Calculated properties

* In2SnO2 (No. 139): r2SCAN+rVV10 net magnetization 0.00 μ_B/atom
* Pb2AlOsO6(210) (No. 225): DFT (r2SCAN) γ_surf 1.04 J/m2
* BiOsO4 (P-1): hybrid DFT (HSE06) calculated E_g^dir 1.93 eV
* LiCo2F6 (No. 5): r2SCAN+U (remark: the magnetic order is undecided) largest local moment 3.14 μB, magnetisation μ_0M 0.00 T, energetic preference for ferromagnetism over the lowest-lying alternative ordering -0.9 meV per magnetic atom
* LiFeP2O7 (No. 2): r2SCAN+U largest local moment 3.51 μB, magnetisation μ_0M 0.00 T, energetic preference for ferromagnetism over the lowest-lying alternative ordering -2.3 meV per magnetic atom; vs experimental value: LiFeP2O7 (P21): ordered moment = 4.6 μB (for Fe, at 1.5 K)
* Pt3RhO5 (No. 6): DFT (r2SCAN) net magnetization 0.00 μ_B/atom
* VFe6Ir2Ga3 (Imm2): r2SCAN+rVV10 atomic volume 12.6 A^3/atom
* Sc3ZrN (No. 11): DFT (r2SCAN) atomic volume 19.3 A^3/atom
* Sc2NiPt2Si2 (No. 55): DFT (r2SCAN) bulk modulus K 173 GPa
* TaRh3Si (No. 65): DFT (r2SCAN) calculated band gap E_g 0.00 eV
* CaMgCu4(311) (No. 216): DFT (r2SCAN) γ_surf 1.11 J/m2
* beta-SnS (Cmcm): the RPA on formation and cohesion (on r2SCAN's orbitals) RPA atomization energy per atom 3.53 eV per atom; vs experimental value: SnS (Pnma): cohesive energy = 682 kJ/mol (heats of formation)
* FeVO4 (I41md): r2SCAN+U maximum altermagnetic spin splitting 0.62 eV, mean altermagnetic band splitting 0.108 eV, energy by which the lowest altermagnetic ordering is favored over its best non-AM competitor 8.5 meV per magnetic atom
* NdInVN3 (No. 44): DFT (r2SCAN) atomic volume 14.1 A^3/atom
* MnFeIn2O6 (No. 187): r2SCAN+U spin-spiral stabilization energy relative to the most stable collinear configuration 9.3 meV per magnetic atom, magnitude of the spin-spiral wave vector q 712 ° per nm, spin-spiral period 5 Å, canting angle from collinear alignment of the spin spiral's closest spins that rotate relative to each other 60 degrees
* CrSbO3 (No. 62): r2SCAN+U largest local moment 2.44 μB, magnetisation μ_0M 0.00 T, energetic preference for ferromagnetism over the lowest-lying alternative ordering -4 meV per magnetic atom